Simulation summary

CaSrAsI (space group R3m) by r2SCAN meta-GGA => atomic volume 34 Å^3/atom
BeK₂O₂ (space group I4/mmm) by r2SCAN meta-GGA => atomic volume 18 Å^3/atom
sodium yttrium oxide (NaYO₂) (space group P6₃/mmc) by r2SCAN+rVV10+SOC => atomic volume 14 Å^3/atom [measured: NaYO2 (C2/c): volume 13.62 Å³/atom (diffraction)]
Ga₇Sb₅As₂ (space group R3m), at 1 GPa by r2SCAN meta-GGA => atomic volume 27 Å^3/atom